crystal	symmetry	system	method	remark	volume [Å³/atom]	experiment
SrAl2Ge2	P-3m1	-	PBE	-	24	-
RuPdNi2Ge4	Pm	biaxially strained by +0.5% in the (001) plane	r2SCAN	-	14	-
SrPt2BiP	I4mm	-	r2SCAN	-	22	-
BaTaO3	Pm-3m	-	PBEsol	-	14	-
InGa4AlSb6	Cm	biaxially strained by +3% in the (001) plane	r2SCAN	-	31	-
CaRu2ZrO6	R32	pressurized to 5 GPa	PBEsol	-	11	-
PtNiSi2	P21	-	PBE	-	14	-
Ti2WSi2Ge4	C2	+2.4% strain applied along the [010] axis	r2SCAN	-	15	-
HfW2CN2	P3m1	pressurized to 9 GPa	PET-OMat-S (machine-learned potential)	-	11	-
MnSe (manganese selenide)	Cmc21	-	MACE-MPA-0+D3(BJ) (machine-learned potential)	doubtful	25	MnSe (P63mc): volume 24.70 Å³/atom (diffraction)
tetragonal rutile tin dioxide	-	-	BLYP	-	13	volume 11.91 Å³/atom (diffraction)
Ba2ZnN2	I4/mmm	-	MACE-MPA-0 (machine-learned potential)	-	23	volume 22.51 Å³/atom (diffraction)